First-principles data

At the r²SCAN level, La8O8Te3Se (P4/mmm) shows a band gap pressure coefficient of 27.8 meV/GPa, a calculated volume deformation potential of the band gap aV of -2.00 eV and a bulk modulus of 71.8 GPa.
At the r²SCAN level, Ca2YBiO6 (R3) shows a band gap pressure coefficient of 52.3 meV/GPa, a calculated volume deformation potential of the band gap aV of -6.59 eV, a calculated logarithmic volume derivative of the minimum direct bandgap of -7.05 eV and a bulk modulus of 126 GPa.
According to r2SCAN+rVV10, ordered Hg0.25Cd0.75Se (Pmn2_1) has a band gap pressure coefficient of 37.8 meV/GPa, a calculated volume deformation potential of the band gap aV of -2.03 eV, a calculated logarithmic volume derivative of the minimum direct bandgap of -2.03 eV and a bulk modulus of 53.7 GPa.
At the r2SCAN+U level, CrTa2O5N (Pmn2_1) shows a band gap pressure coefficient of -4.2 meV/GPa, a calculated volume deformation potential of the band gap aV of 1.00 eV, a calculated logarithmic volume derivative of the minimum direct bandgap of 0.55 eV, a slope of ln(magnetic moment) vs. ln(volume) of 0.25 and a bulk modulus of 237 GPa.
According to r2SCAN+rVV10, C9H8MnO8 (P-1) has a band gap pressure coefficient of -121 meV/GPa, a calculated volume deformation potential of the band gap aV of 3.93 eV, a calculated logarithmic volume derivative of the minimum direct bandgap of 3.93 eV, a slope of ln(magnetic moment) vs. ln(volume) of 0.00 and a bulk modulus of 32.5 GPa.
According to r²SCAN, perovskite potassium magnesium hydride has a band gap pressure coefficient of 98.5 meV/GPa, a calculated volume deformation potential of the band gap aV of -3.70 eV, a calculated logarithmic volume derivative of the minimum direct bandgap of -5.37 eV and a bulk modulus of 37.5 GPa.
At the r2SCAN+U level, Nb3Mo(PO4)6 (R3) shows a band gap pressure coefficient of 19.0 meV/GPa, a calculated volume deformation potential of the band gap aV of -1.16 eV, a calculated logarithmic volume derivative of the minimum direct bandgap of -1.12 eV, a slope of ln(magnetic moment) vs. ln(volume) of -0.01 and a bulk modulus of 61.1 GPa.
At the r2SCAN+rVV10 level, Y2CuInTe4 (Cmcm) shows a band gap pressure coefficient of -96.1 meV/GPa, a calculated volume deformation potential of the band gap aV of 4.03 eV and a bulk modulus of 41.9 GPa.
At the r2SCAN+rVV10 level, cubic cesium tin tribromide shows a band gap pressure coefficient of -252 meV/GPa, a calculated volume deformation potential of the band gap aV of 6.00 eV, a calculated logarithmic volume derivative of the minimum direct bandgap of 6.00 eV and a bulk modulus of 23.8 GPa.
At the r²SCAN level, Sr3O2(PO4) (Cmc2_1) shows a band gap pressure coefficient of -8.0 meV/GPa, a calculated volume deformation potential of the band gap aV of 0.47 eV, a calculated logarithmic volume derivative of the minimum direct bandgap of 0.47 eV, a slope of ln(magnetic moment) vs. ln(volume) of 0.17 and a bulk modulus of 59.0 GPa.
At the r2SCAN+U+rVV10 level, Cs2CoI4 (Pnma) shows a band gap pressure coefficient of -118 meV/GPa, a calculated volume deformation potential of the band gap aV of 1.41 eV, a calculated logarithmic volume derivative of the minimum direct bandgap of 1.41 eV, a slope of ln(magnetic moment) vs. ln(volume) of 0.03 and a bulk modulus of 12.0 GPa.
At the r²SCAN level, LaAuO2 (R-3m) shows a band gap pressure coefficient of -2.6 meV/GPa, a calculated volume deformation potential of the band gap aV of 0.27 eV, a calculated logarithmic volume derivative of the minimum direct bandgap of 1.27 eV and a bulk modulus of 104 GPa.
At the r2SCAN+rVV10 level, K2EuSiSe5 (P2_1/c) shows a band gap pressure coefficient of 26.0 meV/GPa, a calculated volume deformation potential of the band gap aV of -0.75 eV, a calculated logarithmic volume derivative of the minimum direct bandgap of -0.74 eV, a slope of ln(magnetic moment) vs. ln(volume) of 0.01 and a bulk modulus of 28.9 GPa.
According to r²SCAN, Sr3Mn2Cu2As4 (P-3m1) has a band gap pressure coefficient of -34.0 meV/GPa, a calculated volume deformation potential of the band gap aV of 2.04 eV, a calculated logarithmic volume derivative of the minimum direct bandgap of -4.76 eV, a slope of ln(magnetic moment) vs. ln(volume) of 0.24 and a bulk modulus of 60.0 GPa.
At the r²SCAN level, K2Ca4Si8O21 (P-1) shows a band gap pressure coefficient of 49.0 meV/GPa, a calculated volume deformation potential of the band gap aV of -3.49 eV, a calculated logarithmic volume derivative of the minimum direct bandgap of -3.72 eV and a bulk modulus of 71.2 GPa.
At the r2SCAN+rVV10 level, Cs5SiAs3 (Pnma) shows a band gap pressure coefficient of 23.3 meV/GPa, a calculated volume deformation potential of the band gap aV of -0.41 eV and a bulk modulus of 17.5 GPa.
According to r2SCAN+rVV10, C4H17B11 (P2_1/m) has a band gap pressure coefficient of -125 meV/GPa, a calculated volume deformation potential of the band gap aV of 1.27 eV, a calculated logarithmic volume derivative of the minimum direct bandgap of 1.27 eV and a bulk modulus of 10.2 GPa.
At the r2SCAN+rVV10 level, NaErCl4 (P2/c) (remark: 4f levels left out) shows a band gap pressure coefficient of -74.8 meV/GPa, a calculated volume deformation potential of the band gap aV of 1.82 eV, a calculated logarithmic volume derivative of the minimum direct bandgap of 1.62 eV and a bulk modulus of 24.3 GPa.
According to r2SCAN+rVV10, BaAu2GeS4 (I222) has a band gap pressure coefficient of -132 meV/GPa, a calculated volume deformation potential of the band gap aV of 4.73 eV, a calculated logarithmic volume derivative of the minimum direct bandgap of 5.29 eV and a bulk modulus of 35.8 GPa.
According to r2SCAN+rVV10, K2Sc2ZrS6 (C2/m) has a band gap pressure coefficient of -45.4 meV/GPa, a calculated volume deformation potential of the band gap aV of 2.00 eV, a calculated logarithmic volume derivative of the minimum direct bandgap of 0.54 eV and a bulk modulus of 44.0 GPa.
At the r²SCAN level, GdSiO (R-3m) shows a band gap pressure coefficient of -11.2 meV/GPa, a calculated volume deformation potential of the band gap aV of 1.21 eV, a calculated logarithmic volume derivative of the minimum direct bandgap of -1.19 eV, a slope of ln(magnetic moment) vs. ln(volume) of 0.01 and a bulk modulus of 108 GPa.
At the r2SCAN+U level, Fe5Ge3O12 (Fdd2) shows a band gap pressure coefficient of -12.9 meV/GPa, a calculated volume deformation potential of the band gap aV of 2.07 eV, a calculated logarithmic volume derivative of the minimum direct bandgap of 2.01 eV, a slope of ln(magnetic moment) vs. ln(volume) of 0.05 and a bulk modulus of 160 GPa.
According to r2SCAN+rVV10, Rb2PrCl5 (Pnma) (remark: 4f levels left out) has a band gap pressure coefficient of -45.2 meV/GPa, a calculated volume deformation potential of the band gap aV of 0.94 eV, a calculated logarithmic volume derivative of the minimum direct bandgap of 1.03 eV and a bulk modulus of 20.9 GPa.
At the r2SCAN+U+rVV10 level, tungsten tetrachloride (WCl4) (P-1) shows a band gap pressure coefficient of -53.1 meV/GPa, a calculated volume deformation potential of the band gap aV of 0.88 eV, a calculated logarithmic volume derivative of the minimum direct bandgap of 0.89 eV, a slope of ln(magnetic moment) vs. ln(volume) of 0.09 and a bulk modulus of 16.7 GPa.
At the r²SCAN level, LuTa3O9 (P2_1/m) shows a band gap pressure coefficient of 23.0 meV/GPa, a calculated volume deformation potential of the band gap aV of -3.54 eV, a calculated logarithmic volume derivative of the minimum direct bandgap of -2.14 eV and a bulk modulus of 154 GPa.
According to r²SCAN, RbAlSiO4 (Pna21) has a band gap pressure coefficient of 111 meV/GPa, a calculated volume deformation potential of the band gap aV of -5.21 eV, a calculated logarithmic volume derivative of the minimum direct bandgap of -5.21 eV and a bulk modulus of 46.8 GPa.
According to r2SCAN+rVV10, C4H20B20Te4 (P-1) has a band gap pressure coefficient of -98.9 meV/GPa, a calculated volume deformation potential of the band gap aV of 1.10 eV, a calculated logarithmic volume derivative of the minimum direct bandgap of 1.11 eV and a bulk modulus of 11.1 GPa.
At the r²SCAN level, Li3B7O12 (P-1) shows a band gap pressure coefficient of 87.1 meV/GPa, a calculated volume deformation potential of the band gap aV of -4.94 eV, a calculated logarithmic volume derivative of the minimum direct bandgap of -4.97 eV and a bulk modulus of 56.7 GPa.
According to r²SCAN, ThTa2O7 (C2/m) has a band gap pressure coefficient of 10.0 meV/GPa, a calculated volume deformation potential of the band gap aV of -1.83 eV, a calculated logarithmic volume derivative of the minimum direct bandgap of -1.85 eV and a bulk modulus of 182 GPa.
As measured, BAs (zinc blende, F-43m) has a bulk modulus of 148 GPa. According to r²SCAN, w-boron arsenide has a band gap pressure coefficient of -7.8 meV/GPa, a calculated volume deformation potential of the band gap aV of 1.10 eV, a calculated logarithmic volume derivative of the minimum direct bandgap of -5.17 eV and a bulk modulus of 141 GPa.
At the r²SCAN level, GaV4Te4Se4 (F-43m) shows a band gap pressure coefficient of 9.2 meV/GPa, a calculated volume deformation potential of the band gap aV of -0.48 eV, a slope of ln(magnetic moment) vs. ln(volume) of 0.47 and a bulk modulus of 52.2 GPa.
At the r2SCAN+U level, Rb3Cr(OH)6 (R-3c) shows a band gap pressure coefficient of 120 meV/GPa, a calculated volume deformation potential of the band gap aV of -3.30 eV, a calculated logarithmic volume derivative of the minimum direct bandgap of -3.42 eV, a slope of ln(magnetic moment) vs. ln(volume) of 0.04 and a bulk modulus of 27.4 GPa.